r2SCAN shifted to the HSE06 gap with spin–orbit coupling run on Y3TeI7 [P3m1, trigonal] finished: ordinary refractive index at 589 nm = 2.37, index of refraction for c-polarized light (589 nm) = 2.27
r2SCAN+rVV10 shifted to the HSE06 gap run on CrSeI [Cmcm, orthorhombic] finished: refractive index along the a axis at 589 nm = 3.45, b-axis refractive index at 589 nm = 3.09, index of refraction for c-polarized light (589 nm) = 2.59
r2SCAN shifted to the HSE06 gap run on Li2TaNbO6 [R3, rhombohedral] finished: ordinary refractive index at 589 nm = 2.21, index of refraction for c-polarized light (589 nm) = 2.15
r2SCAN+rVV10 shifted to the HSE06 gap run on BaLaCuSe3 [Cmcm, orthorhombic] finished: refractive index along the a axis at 589 nm = 2.78, b-axis refractive index at 589 nm = 2.69, index of refraction for c-polarized light (589 nm) = 2.77
r2SCAN+U+rVV10 shifted to the HSE06 gap run on Cs6Mn3Cl14 [P3, trigonal] finished: ordinary refractive index at 589 nm = 1.74, index of refraction for c-polarized light (589 nm) = 1.72
r2SCAN shifted to the HSE06 gap run on Sr3Ga3N5 [P-1, triclinic] finished: n (λ = 589 nm, E at 12° to b) = 2.39, 589 nm refractive index for polarization 38° off the c-axis = 2.43, principal refractive index at 589 nm (7° from a) = 2.44
r2SCAN+rVV10 shifted to the HSE06 gap run on C33H33Fe3MoO3P3 [R3, rhombohedral] finished: ordinary refractive index at 589 nm = 1.91, index of refraction for c-polarized light (589 nm) = 2.02
r2SCAN+U shifted to the HSE06 gap run on NiCoFeO4 [Imma, orthorhombic] finished: refractive index along the a axis at 589 nm = 2.61, b-axis refractive index at 589 nm = 2.43, index of refraction for c-polarized light (589 nm) = 2.53
r2SCAN+U shifted to the HSE06 gap run on MnTiWO6 [P-31c] finished: ordinary refractive index at 589 nm = 2.51, index of refraction for c-polarized light (589 nm) = 2.34
r2SCAN+rVV10 shifted to the HSE06 gap run on C10H10N4S [P-1, triclinic] finished: n (λ = 589 nm, E at 26° to b) = 1.57, principal refractive index at 589 nm (30° from a) = 2.04, 589 nm refractive index for polarization 39° off the c-axis = 2.26
r2SCAN shifted to the HSE06 gap with spin–orbit coupling run on PbAl2Sb2O7 [R32] finished: ordinary refractive index at 589 nm = 2.05, index of refraction for c-polarized light (589 nm) = 1.97
r2SCAN+rVV10 shifted to the HSE06 gap run on Ba3Ga2Sb4 [C2/c, monoclinic] finished: 589 nm refractive index for polarization 44° off the c-axis = 3.92, principal refractive index at 589 nm (44° from a) = 4.34, b-axis refractive index at 589 nm = 4.48
r2SCAN shifted to the HSE06 gap run on NaEuCu2F8 [I422] finished: ordinary refractive index at 589 nm = 1.54, index of refraction for c-polarized light (589 nm) = 1.59
r2SCAN shifted to the HSE06 gap run on K2CaCeO4 [P2/m] finished: 589 nm refractive index for polarization 39° off the c-axis = 1.79, b-axis refractive index at 589 nm = 1.89, principal refractive index at 589 nm (21° from a) = 1.95
r2SCAN+rVV10 shifted to the HSE06 gap run on AuGaI4 [I-4] finished: ordinary refractive index at 589 nm = 2.41, index of refraction for c-polarized light (589 nm) = 2.43
r2SCAN+rVV10 shifted to the HSE06 gap run on Cs2Li2NpS4 [C2/m, monoclinic] finished: index of refraction for c-polarized light (589 nm) = 2.11, refractive index at 589 nm nearly normal to the ac plane = 2.22, refractive index at 589 nm for light polarized almost perpendicular to the bc plane = 2.24
r2SCAN+rVV10 shifted to the HSE06 gap run on C28H34CuN4O6 [P-1] finished: n (λ = 589 nm, E at 14° to b) = 1.60, principal refractive index at 589 nm (45° from a) = 1.68, 589 nm refractive index for polarization 39° off the c-axis = 1.79
r2SCAN+U shifted to the HSE06 gap run on Fe3OF5 [Pmn21, orthorhombic] finished: refractive index along the a axis at 589 nm = 1.97, b-axis refractive index at 589 nm = 1.75, index of refraction for c-polarized light (589 nm) = 1.76
r2SCAN+rVV10 shifted to the HSE06 gap run on Sb2Te2S [Pnma, orthorhombic] finished: refractive index along the a axis at 589 nm = 5.48, b-axis refractive index at 589 nm = 2.12, index of refraction for c-polarized light (589 nm) = 4.82
r2SCAN shifted to the HSE06 gap run on Rb3AuSn4 [Pmmn, orthorhombic] finished: refractive index along the a axis at 589 nm = 3.01, b-axis refractive index at 589 nm = 3.50, index of refraction for c-polarized light (589 nm) = 2.91
r2SCAN+U shifted to the HSE06 gap run on Mn3VO8 [Cmc21, orthorhombic] finished: refractive index along the a axis at 589 nm = 3.04, b-axis refractive index at 589 nm = 2.82, index of refraction for c-polarized light (589 nm) = 2.75
r2SCAN shifted to the HSE06 gap run on CsClO3 [R3m, rhombohedral] finished: ordinary refractive index at 589 nm = 1.69, index of refraction for c-polarized light (589 nm) = 1.54 [measured: refractive index = 1.587 (powder, at 589 nm, in the basal plane, grain immersion in white light), refractive index = 1.508 (powder, at 589 nm, along c, grain immersion in white light)]
r2SCAN+U shifted to the HSE06 gap run on Sr2LaWO6 [P-1, triclinic] finished: n (λ = 589 nm, E at 31° to b) = 2.09, 589 nm refractive index for polarization 31° off the c-axis = 2.11, refractive index at 589 nm for light polarized almost perpendicular to the bc plane = 2.18
r2SCAN+rVV10 shifted to the HSE06 gap run on C9H14ClNO6 [C2/c] finished: principal refractive index at 589 nm (44° from a) = 1.52, b-axis refractive index at 589 nm = 1.83, 589 nm refractive index for polarization 32° off the c-axis = 1.86